Task: estimate the HSE06 result for Mn₂N (#194) (under 4 GPa).
Answer: average volume per atom 8 Å³ per atom

Q: What does PBEsol give for Co₂SbAsS₂ (#4)?
A: The average volume per atom is 15 Å³ per atom.

Task: estimate the r2SCAN result for In₃AlP₂As₂ (#156) (uniaxial strain ∥ [11̄00]: -1.5%).
Answer: average volume per atom 25 Å³ per atom

Experiment gives unstrained Y2C (R-3m) a volume of 22.71 Å³/atom (diffraction).
Q: What does BEEF-vdW give for Y2C electride (R-3m) (+1.6% biaxial strain in the (0001) plane)?
A: The average volume per atom is 23 Å³ per atom.

Task: estimate the r2SCAN result for V₂MoCr (#65).
Answer: average volume per atom 13 Å³ per atom

Task: estimate the Hartree-Fock result for RbCd2BO3BrCl (R3).
Answer: average volume per atom 28 Å³ per atom

Task: estimate the PBEsol result for In5AlAs6 (P3m1).
Answer: average volume per atom 27 Å³ per atom

Task: estimate the r²SCAN+D3(BJ)+SOC result for V₄Mo₃ (#166).
Answer: average volume per atom 14 Å³ per atom

Task: estimate the HSE06 result for Cd2Zn2SeS3 (C2).
Answer: average volume per atom 23 Å³ per atom

Task: estimate the HSE06 result for TiCu₂Ga (#216).
Answer: average volume per atom 14 Å³ per atom

Q: What does LDA give for BaCaO₂ (#123)?
A: The average volume per atom is 17 Å³ per atom.

Q: What does PBEsol give for RbVOBr2Cl2 (C2)?
A: The average volume per atom is 28 Å³ per atom.

Q: What does vdW-DF2 give for Cd₄SeSPo₂ (#82)?
A: The average volume per atom is 36 Å³ per atom.

Experiment gives Cu3PSe4 (Pmn21) a volume of 20.39 Å³/atom (diffraction).
Q: What does r2SCAN give for Cu3PSe4 (P-43m)?
A: The average volume per atom is 21 Å³ per atom.

Task: estimate the PET-OMat-S (machine-learned potential) result for Al2InSe2S2 (Cm).
Answer: average volume per atom 21 Å³ per atom

Q: What does r²SCAN+rVV10 give for Nb₂MoW (#44)?
A: The average volume per atom is 17 Å³ per atom.

Task: estimate the PET-MAD-S 1.6 (machine-learned potential) result for Sc₂HfRu₃Si₃ (#38).
Answer: average volume per atom 15 Å³ per atom

Q: What does HSE06 give for In₂Ga₂P₃Sb (#160)?
A: The average volume per atom is 25 Å³ per atom.

Measurements on Cu2ZnSnS4 (I-4) find a volume of 20.02 Å³/atom (293 K, diffraction).
Q: What does r2SCAN give for stannite-type Cu₂ZnSnS₄?
A: The average volume per atom is 20 Å³ per atom.

Q: What does r2SCAN give for Zn₅CdTe₅Se (#8)?
A: The average volume per atom is 29 Å³ per atom.

Task: estimate the HSE06+D3(BJ) result for Sc₂Te₂S (#166).
Answer: average volume per atom 24 Å³ per atom

Task: estimate the HSE06 result for Ni₃PtAl₄ (#47).
Answer: average volume per atom 12 Å³ per atom

Q: What does r2SCAN give for CuAl₂Se₃I (#8)?
A: The average volume per atom is 25 Å³ per atom.

Q: What does PET-OMAD-S (machine-learned potential) give for BaMgRh₂N₂ (#123)?
A: The average volume per atom is 17 Å³ per atom.